Calculated properties

Y5ZnS4 (#87); anisotropic Eliashberg theory in r2SCAN; anisotropic Migdal–Eliashberg critical temperature Tc (r²SCAN, SOC-corrected where applicable): 0.0 K
Li2ZnSiO4 (Pmn21), (010) surface; r2SCAN+U; surface formation energy: 0.6 J m⁻²
strontium metatantalate (#62); r2SCANh; total magnetic moment per atom: 0.0 μB per atom
orthorhombic copper cadmium germanium sulfide; strained cells' levels (r2SCAN, without spin-orbit coupling); deformation potential Ξ of the conduction band: 6.0 eV
Sc3CBi (#221); the Boltzmann equation for a metal (on r2SCAN's electron-phonon coupling, with PBEsol's spin-orbit correction); electron MFP at 300 K (r²SCAN, incl. SOC correction if any): 3.8 nm; r2SCAN electron-phonon resistivity at 300 K, SOC-corrected where applicable: 36.15 uOhm cm; ρ(300 K) for 8 nm × 8 nm wire (r2SCAN, SOC-corrected where applicable): 54.4 uOhm cm; Drude relaxation time at 300 K (r2SCAN, with any spin-orbit correction): 8.5 fs; maximum-to-minimum directional resistivity ratio: 1.00; lowest principal resistivity ρ_min at 300 K (phonon scattering only): 36.15 uOhm cm
Ni2MnSi (#225); r²SCAN; 1/α at 30.4 nm (TDDFT): 17.4 nm; 1/α at 58.4 nm (TDDFT): 9.7 nm; TDDFT reflectance at 30.4 nm: 0.90 %; TDDFT reflectance at 58.4 nm: 16.4 %
BaAg3In3 (#59); r2SCAN+rVV10; atomic volume: 24 Å³/atom
ScZr7 (Immm); r²SCAN; ρ(300 K) for 8 nm × 8 nm wire (r2SCAN, SOC-corrected where applicable): 83.7 uOhm cm; Drude relaxation time at 300 K (r2SCAN, with any spin-orbit correction): 12.8 fs; ρph(77 K) from Ziman's formula (r2SCAN, with any SOC correction): 10.32 uOhm cm; unscreened plasma frequency (r2SCAN, spin-orbit corrected where applicable): 2.51 eV; phonon-limited TCR at 300 K (r2SCAN, including any SOC correction): 0.355 % per K; resistivity anisotropy ρ_max/ρ_min (r2SCAN, with any spin-orbit correction): 1.26
KAu(SO4)2 (#15); r2SCAN+rVV10; mass density: 4.42 g cm⁻³; E_hull (compound itself excluded from the hull): -42 meV/atom; atomisation energy per atom: 4.17 eV/atom
Cu2ZnGeTe2S2 (#18); r2SCAN+rVV10 with independent particles and HSE06's gap, where absorption reaches 1 per μm; optical absorption edge taken at α = 1 μm⁻¹: 1.02 eV
Mn6Co5Ga (#65); r²SCAN; atomic volume: 12 Å³/atom
RbCuO2 (#63); r²SCAN; atomic volume: 20 Å³/atom; vs expt.: volume 19.50 Å³/atom (diffraction)
BaAg2MnV2O8 (#147), (11-20) slab; r2SCAN+U; surface formation energy: 0.7 J m⁻²
Mn3Al5 (#139); r²SCAN; atomic volume: 14 Å³/atom
TaFePt6 (#123); r²SCAN; maximum local magnetic moment: 3.58 μ_B; saturation magnetization: 0.00 T; absolute spin polarisation at the Fermi level: 0.00 %; energy of the lowest non-ferromagnetic order relative to the ferromagnetic state: -60 meV per magnetic atom
AgHg2AlS4 (I-42m); HSE; total magnetic moment per atom: 0.0 μB per atom
InSbTe2 (#166), (21-34) slab; r2SCAN+rVV10; surface formation energy: 0.4 J m⁻²
Ba2Bi (#139), (1 1 2) slab; r2SCAN+rVV10; work function φ: 2.5 eV
SbTeSe3 (#11), (0 1 2) slab; r2SCAN+rVV10 (remark: perhaps lowered by a distortion); surface formation energy: 0.2 J m⁻²
TmMgGa (P-62m); r²SCAN; formation energy: -0.6 eV/atom
Ni2Zn3Ge (Fd-3m); r2SCAN, with independent particles; film k at 248 nm: 2.63; thin-film refractive index (n) at λ = 248 nm: 1.70
NbFeSb (F-43m); r²SCAN; electronic part of the relative permittivity at the r²SCAN level: 22.03
CaCu2Ga2 (#129); r²SCAN; G: 28 GPa; Young's modulus E: 75 GPa
indium arsenide; HSE06 with spin-orbit coupling where it matters, over all directions; CBM effective mass: 0.03 m_e; vs expt.: electron mass 0.022 m_e (cubic)